| Formula | Symmetry | Theory | Result | observed |
|---|---|---|---|---|
| orthorhombic WYN₃ | Pna2₁, No. 33 | HSE06 hybrid DFT | theoretical smallest direct gap 1.92 eV | - |
| FeP2O4F4 | C2 | r²SCAN+U | theoretical smallest direct gap 3.32 eV | - |
| rhombohedral K₂CdSe₂O₆ | R-3m, No. 166 | HSE06 hybrid DFT | theoretical smallest direct gap 5.69 eV; crystal density 4.09 g cm⁻³; decomposition energy (negative if stable) -14 meV per atom | - |
| hexagonal AgBaAs | P6₃/mmc, No. 194 | r2SCAN meta-GGA | theoretical smallest direct gap 0.34 eV | - |
| V2O5 | P4/nmm | r²SCAN+U | theoretical smallest direct gap 1.43 eV | V2O5 (Pmmn): smallest direct gap 2.3 eV (powder, diffuse reflectance) |
| monoclinic BiRbSi₂O₆ | C2, No. 5 | HSE06 hybrid DFT | theoretical smallest direct gap 5.52 eV | - |
| orthorhombic VAlNaF₆ | Imma, No. 74 | HSE06 hybrid DFT | theoretical smallest direct gap 3.54 eV | - |
| monoclinic TaCa₂TlO₆ | P2₁/c, No. 14 | HSE06 hybrid DFT | theoretical smallest direct gap 3.98 eV | - |